Calculated properties

Mg2Cu3PtZn6 [Imm2] was studied in GGA-PBEsol, where its volume per atom equals 14.9 Å3/atom. the potassium indium telluride KInTe2 [I-4m2] was studied in AK13, where its calculated energy gap equals 1.69 eV. Within BEEF-vdW, BiSb5As3Se3 [Cm] (remark: doubtful: it includes the strain energy of another functional's geometry) is found to have an E_form of 0.03 eV/atom. Within PET-OMAD-S (machine-learned potential), gamma-TaNO is found to have a volume per atom of 13.4 Å3/atom. When it is measured, the volume is 13.51 Å³/atom (diffraction). the hafnium tungsten nitride Hf2WN3 [I4/mmm] was studied in HISS, where its electronic density of states near the Fermi level (within about 0.2 eV) equals 0.246 states/eV per atom. Li3H3P2 [Pm] was studied in r²SCAN+D4 (remark: doubtful; without LO-TO splitting), where its highest-frequency Γ mode without LO–TO splitting equals 2354 1/cm. Within LAK, φ-In2Ag [I4/mcm] ((001) plane strained biaxially by -3%, remaining dimensions unchanged) is found to have an electronic density of states near the Fermi level (within about 0.2 eV) of 0.346 states/eV per atom. Within HSE06, stannite Cu2ZnSiTe4 [I-42m] is found to have a volume per atom of 26.9 Å3/atom.